{"formula": "cubic perovskite caesium cadmium bromide", "xc": "HSE", "computed min. direct gap [eV]": 2.42, "bandgap calculated with spin–orbit coupling (SOC) [eV]": 1.82, "computed minimum vertical band gap in the presence of SOC [eV]": 2.22, "observed": "CsCdBr3 (P63/mmc): optical gap = 4.1 eV (experimental value quoted from earlier work)"}
{"formula": "UTl₂GeTe₄", "sg": "P2/m", "xc": "HSE", "computed min. direct gap [eV]": 1.34}
{"formula": "silicon carbide", "sg": "P6₃mc", "xc": "HSE", "computed min. direct gap [eV]": 4.08, "bandgap calculated with spin–orbit coupling (SOC) [eV]": 2.87, "observed": "SiC (3C, F-43m): smallest direct gap = 5.8 eV (X5v-X1c critical point transition, assigned with band calculation, reflectivity); SiC (6H): band gap = 3.0 eV (approximate value)"}
{"formula": "C₆H₁₂N₂O₅", "sg": "C2/c", "xc": "HSE", "computed min. direct gap [eV]": 7.32, "bandgap calculated with spin–orbit coupling (SOC) [eV]": 7.20}
{"formula": "VBeCsSe₃", "sg": "Cmcm", "xc": "HSE", "computed min. direct gap [eV]": 1.29}
{"formula": "FeSi₄As₄", "sg": "P1", "xc": "HSE", "computed min. direct gap [eV]": 1.87, "bandgap calculated with spin–orbit coupling (SOC) [eV]": 1.72}
{"formula": "UTm₃Tl₃S₈", "sg": "R3̄m", "xc": "r2SCAN+rVV10", "remark": "4f levels left out", "computed min. direct gap [eV]": 0.89}
{"formula": "DyH₆P₃O₆", "sg": "C2/m", "xc": "HSE", "remark": "4f levels left out", "computed min. direct gap [eV]": 6.77}
{"formula": "PtPdF₆", "sg": "R3̄", "xc": "GW (G0W0 from r2SCAN)", "computed min. direct gap [eV]": 3.74, "VBM splitting between the two spin channels [eV]": 0.27, "absolute energy difference between the majority- and minority-spin CBMs [eV]": 1.02, "quasiparticle weight at the valence band maximum": 0.71, "quasiparticle residue at the bottom of the conduction band": 0.70}
{"formula": "LiPb2InBr6", "sg": "R3", "xc": "HSE", "computed min. direct gap [eV]": 3.15, "bandgap calculated with spin–orbit coupling (SOC) [eV]": 2.08, "computed minimum vertical band gap in the presence of SOC [eV]": 2.27}
{"formula": "C₁₀H₅FN₂", "sg": "P1̄", "xc": "r2SCAN+rVV10", "computed min. direct gap [eV]": 2.49}
{"formula": "C15H15F3N4O2", "sg": "P-1", "xc": "HSE", "computed min. direct gap [eV]": 3.37, "bandgap calculated with spin–orbit coupling (SOC) [eV]": 3.35}
{"formula": "C₈H₁₃ClN₄O₃", "sg": "C2", "xc": "r2SCAN+rVV10", "computed min. direct gap [eV]": 4.68}
{"formula": "UK₂Rb₃S₆", "sg": "C2/m", "xc": "HSE", "computed min. direct gap [eV]": 0.30}
{"formula": "C₁₀H₂₀MnO₁₂", "sg": "P1̄", "xc": "HSE", "computed min. direct gap [eV]": 4.25}
{"formula": "SrNa₅Cl₇", "sg": "Cmcm", "xc": "HSE", "computed min. direct gap [eV]": 6.49, "bandgap calculated with spin–orbit coupling (SOC) [eV]": 6.48}